DFT results

WTlOI2Br2 in No. 12 / vdW-DF3-opt2 / density of states within about 0.4 eV of the Fermi energy: 0.571 states/eV per atom / WTlOBr4–WTlOI4 mixing energy (C2/m endmembers as reference): 3.573 meV per atom
antiperovskite Co3InN / r2SCAN meta-GGA / density of states within about 0.4 eV of the Fermi energy: 0.413 states/eV per atom / spin polarization near the Fermi level: -53.43 % / largest local magnetic moment (spin contribution): 1.122 μ_B
NiAu4 in I4/m / HISS (remark: doubtful: the average over energy may be far from the value at the Fermi level itself, and can even change the other way) / density of states within about 0.4 eV of the Fermi energy: 0.321 states/eV per atom
CrPt2Ni in No. 123 / HSE03 / density of states within about 0.4 eV of the Fermi energy: 0.546 states/eV per atom / spin polarization near the Fermi level: 5.83 % / largest local magnetic moment (spin contribution): 3.428 μ_B
PbSi7C2Ge6 in Imm2, +1.6% uniaxial strain along [001], other dimensions held / BEEF-vdW / density of states within about 0.4 eV of the Fermi energy: 0.214 states/eV per atom
Sc4PAsBiSb in No. 10 / r²SCAN+SOC / density of states within about 0.4 eV of the Fermi energy: 0.241 states/eV per atom / Sc4PAsSb2–Sc4PAsBi2 mixing energy (P2/m endmembers as reference): -2.329 meV per atom
NbTi5C6 in No. 164, uniaxially strained by +3% along [0001] / DFT (PBEsol) / density of states within about 0.4 eV of the Fermi energy: 0.230 states/eV per atom / strain energy: 12.54 meV per atom / stress along the uniaxial loading direction (positive for tension): 13.27 GPa
Co2PdPtNi8 in No. 12 / DFT (PBEsol) (remark: doubtful: it relaxed to a cell whose proportions differ from the given one's by over 8%) / density of states within about 0.4 eV of the Fermi energy: 1.368 states/eV per atom / spin polarization near the Fermi level: -66.21 % / shear modulus (VRH average): 108.6 GPa / Young's modulus (Voigt–Reuss–Hill average): 281.4 GPa / largest normal-mode wavenumber at the simulation cell's Brillouin-zone center: 293.7 cm-1 / largest local magnetic moment (spin contribution): 1.826 μ_B
ordered W0.5Mo0.5Si1.75Ge0.25 in No. 107 / AM05 / density of states within about 0.4 eV of the Fermi energy: 0.137 states/eV per atom
ordered WSnTe2.5Se1.5 in No. 6 / rVV10 / density of states within about 0.4 eV of the Fermi energy: 0.397 states/eV per atom
NbW4VC6 in No. 187 / r2SCAN meta-GGA / density of states within about 0.4 eV of the Fermi energy: 0.406 states/eV per atom
pyrochlore Lu2V2O7, uniaxially strained by +2.4% along [110] / DFT (PBEsol) / density of states within about 0.4 eV of the Fermi energy: 0.476 states/eV per atom / spin polarization near the Fermi level: 97.82 % / largest local magnetic moment (spin contribution): 0.897 μ_B / strain energy: 4.201 meV per atom / stress along the uniaxial loading direction (positive for tension): 5.112 GPa [observed: unstrained Lu2V2O7 (Fd-3m): ordered moment 0.95 μB (powder, for V, 5 K, SQUID saturation moment per V)]
Co6Zn3Sn2Pb in No. 71 / HSE06 hybrid DFT (remark: doubtful: the cells may differ in a second way, such as a distortion that only some of them made, so their differences needn't come from the stated change) / density of states within about 0.4 eV of the Fermi energy: 0.277 states/eV per atom / spin polarization near the Fermi level: -27.14 % / largest local magnetic moment (spin contribution): 1.822 μ_B / Co2ZnSn–Co2ZnPb mixing energy (Fm-3m endmembers as reference): -21.56 meV per atom
LaScGa2 in No. 65 / DFT (PBEsol) (remark: doubtful: it relaxed to a cell whose proportions differ from the given one's by over 8%) / density of states within about 0.4 eV of the Fermi energy: 0.625 states/eV per atom
TaPt6Si4 in No. 187 / DFT (PBEsol) / density of states within about 0.4 eV of the Fermi energy: 0.458 states/eV per atom / shear modulus (VRH average): 43.83 GPa / Young's modulus (Voigt–Reuss–Hill average): 123.4 GPa / C11: 273.7 GPa / C12: 206.5 GPa / C13: 190.2 GPa
CrAu4 in No. 12, +4.5% (001) biaxial strain / r2SCAN meta-GGA / density of states within about 0.4 eV of the Fermi energy: 0.409 states/eV per atom / largest normal-mode wavenumber at the simulation cell's Brillouin-zone center: 185.4 cm-1 / largest local magnetic moment (spin contribution): 3.934 μ_B / strain energy: 27.98 meV per atom / average in-plane normal stress (+ tensile, − compressive): 4.786 GPa [observed: unstrained CrAu4 (Au4X structure, I4/m): ordered moment 3.2 μB (for Cr, literature magnetic measurement)]